DFT results

HSE06 gives TaWIrNi5 [Amm2] a computed VBM–CBM gap of 0.00 eV.

HSE06+D3 gives ScSiTe3 [P-31m] a V/N of 30.9 Å³ per atom.

MACE-MPA-0 (machine-learned potential) predicts that TaRu [P4/mmm] (at 8 GPa) has a V/N of 15.5 Å³ per atom. When TaRu (P4/mmm) at ambient pressure is measured, the volume is 15.96 Å³/atom (diffraction).

MACE-MPA-0+D3(BJ) (machine-learned potential) gives In2Al5P3As4 [R3m] (at 3 GPa) a V/N of 22.4 Å³ per atom.

r2SCAN+SOC gives intermetallic Pd2CuSn4 [#166] (+3% biaxial strain in the (11-20) plane) a computed VBM–CBM gap of 0.00 eV.

PBEsol predicts that iron diindium tetrasulfide [#82] has a V/N of 23.3 Å³ per atom.

PET-OMAD-S (machine-learned potential) gives MgHgSi2As4 [Aem2] a formation energy of -0.11 eV atom⁻¹.

PBE0 gives ordered Sn0.5Ge0.5Se0.125S0.125Te0.75 [#2] a computed VBM–CBM gap of 0.97 eV.